Simulation summary

Within r²SCAN, Ti4C3Si (P63/mmc) (remark: doubtful) is found to have a D(E) averaged from about 0.4 eV below to about 0.4 eV above E_F of 0.244 states/eV per atom.
Within r²SCAN, WTiC2 (P-6m2) is found to have a cell volume per atom of 11.9 Å^3/atom.
Within MACE-MPA-0 (machine-learned potential), GaBP2 (R3m) (remark: without LO-TO splitting) is found to have a highest Γ-point phonon frequency of 550 cm⁻¹.
LaVS4 (P2/m) was studied in LDA, where its D(E) averaged from about 0.2 eV below to about 0.2 eV above E_F equals 0.743 states/eV per atom, its spin polarisation in the vicinity of the Fermi level equals 86.62 % and its largest atomic spin magnetic moment equals 1.905 Bohr magnetons.
Within HSEsol, AlIn5As6 (Cm) is found to have a calculated E_g of 0.71 eV.
Within PBE, PbSn4Te5 (I4/mmm) is found to have a calculated direct band gap of 0.219 eV.
Within PBEsol, silica (Fddd) (remark: without LO-TO splitting) is found to have a highest Γ-point phonon frequency of 1242 cm⁻¹. Measurements on SiO2 (P42/mnm) find a highest zone-centre phonon of 966.2 cm⁻¹ (Raman).
Within r²SCAN, La2Zn17 (R-3m) (uniaxial ε_[1-100] = +2.25%, ε_⊥ = 0) is found to have a D(E) averaged from about 0.4 eV below to about 0.4 eV above E_F of 0.254 states/eV per atom.
Within MACE-MPA-0 (machine-learned potential), Ga2Al3Sb4As (R3m) is found to have a G_Hill of 25.71 GPa, a VRH-averaged elastic modulus E of 66.30 GPa, a single-crystal elastic constant C11 of 91.47 GPa, a single-crystal elastic constant C12 of 35.08 GPa, a single-crystal elastic constant C13 of 29.80 GPa and a single-crystal elastic constant C33 of 99.60 GPa.
Within WC, wurtzite indium nitride ((11-20) plane strained biaxially by -3.6%) is found to have a cell volume per atom of 14.9 Å^3/atom. Experiment gives unstrained InN (P63mc) a volume of 15.39 Å³/atom (diffraction).
Within PBEsol, BaSrAl8 (Cmmm) (+1.6% strain applied along the [100] axis) is found to have an energy relative to the unstrained structure of 1.669 meV/atom and a stress along the uniaxial loading direction (positive for tension) of 1.462 GPa.
Within PET-OMat-S (machine-learned potential), ScLuAl2O6 (P-3m1) (remark: without LO-TO splitting) is found to have a highest Γ-point phonon frequency of 785 cm⁻¹.